Ba3SSe2 [P-3m1] (-1% biaxial strain in the (11-20) plane) was studied in r2SCAN meta-GGA, where its E_strain equals 1.911 meV/atom and its average of the two in-plane principal stresses (tension taken as positive) equals -0.799 GPa.
inverse spinel Mg₂TiO₄ [#74] was studied in DFT (PBEsol), where its cell length a equals 5.929 Å, its cell parameter along the b axis equals 5.960 Å, its c-axis length equals 8.472 Å, its crystallographic density Dx equals 3.560 g cm⁻³, its average nearest-neighbour interatomic distance equals 1.968 Å and its minimum first-shell distance around Ti equals 1.924 Å. In experiments on Mg2TiO4 (Fd-3m), the density is 3.52 g/cm³ (single crystal, synthetic octahedral crystals, specific gravity).
Pb2NaCuS2F2 [P-4m2] was studied in DFT (PBEsol), where its average volume per atom equals 17.8 Å³ per atom.
Within DFT-LDA, SnHg₂ZnTe₄ [#160] is found to have an E_f of -0.04 eV per atom.
Sr₂Rh₂GeSi [#99] was studied in r2SCAN meta-GGA, where its cell length a equals 4.109 Å, its c-axis length equals 8.938 Å, its crystallographic density Dx equals 5.301 g cm⁻³ and its average nearest-neighbour interatomic distance equals 2.676 Å.
TaO₂ [#88] was studied in WC, where its reciprocal of the direction-averaged inverse hole effective mass equals 2.039 m_0.
BaCuSi [P63/mmc] was studied in DFT-LDA, where its density of states within about 0.2 eV of the Fermi energy equals 0.706 states/eV per atom.
BiMnF₆ [#148] (in the unit cell of BiRuF₆) was studied in r2SCAN meta-GGA, where its magnetic moment per atom equals 0.50 μB/atom.
Cs₄MgAs₂ [#166] was studied in DFT (PBEsol), where its average volume per atom equals 46.8 Å³ per atom.
Within bond-order (force field), Cd₂Zn₅Te₇ [#160] (+1% (0001) biaxial strain, out-of-plane dimension fixed) is found to have an E_strain of 1.784 meV/atom and an average of the two in-plane principal stresses (tension taken as positive) of 0.953 GPa.
GaBAs₂ [#160] was studied in vdW-DF3-opt2, where its average volume per atom equals 18.4 Å³ per atom.
Within HSE06 hybrid DFT, SnGe5Pb2 [Pmm2] (remark: doubtful: it includes the strain energy of another functional's geometry) is found to have an E_f of 0.18 eV per atom.
NbPt₅Cu₂ [#139] was studied in r2SCAN meta-GGA, where its cell length a equals 3.988 Å, its c-axis length equals 14.67 Å, its crystallographic density Dx equals 17.02 g cm⁻³ and its average nearest-neighbour interatomic distance equals 2.664 Å.
SrPtGa [P213] was studied in DFT (PBEsol), where its E_f equals -0.79 eV per atom.
Within r2SCAN meta-GGA, ordered Ta₁.₅Nb₀.₅O₃ [#2] (uniaxial strain ∥ [100]: +2.4%) is found to have a theoretical Eg of 0.57 eV.
CaLaAgSSe₂ [#63] was studied in PET-MAD-S 1.6 (machine-learned potential), where its average volume per atom equals 25.3 Å³ per atom.
NbTe [#194] was studied in DFT (PBEsol), where its average volume per atom equals 22.8 Å³ per atom.
Within B3PW91, BaCu₂O₂ [#141] (uniaxial strain ∥ [001]: +1%) is found to have a theoretical Eg^dir of 3.150 eV.
ordered PbSe₀.₅S₁.₅ [#28] was studied in PET-MAD-S 1.6 (machine-learned potential), where its incompressibility equals 50 GPa.
Within PET-MAD-S 1.6 (machine-learned potential), CaAu₄P₂ [#166] is found to have an E_f of -0.29 eV per atom.
Within PET-OMat-S (machine-learned potential), La₄PdPt₃Si₄ [#9] is found to have a shear sound speed (polycrystalline) of 1.766 km s⁻¹ and a θD from the mean sound velocity of 210.5 K.
Within r2SCAN+rVV10, InTlCl₆ [#148] (remark: doubtful) is found to have a reciprocal of the direction-averaged inverse hole effective mass of 1.296 m_0.
LaBr3 [R-3] was studied in HSE12, where its theoretical Eg equals 5.70 eV. In the lab, LaBr3 (P63/m) shows an optical gap of 5.4 eV (10 K, synchrotron luminescence excitation spectra).
HfZrTi₂S₄Se₄ [#12] (at a pressure of 1 GPa) was studied in r2SCAN+D3(BJ), where its longest Se–neighbour distance in the first coordination sphere equals 2.652 Å and its relative volume variation equals -2.819 %.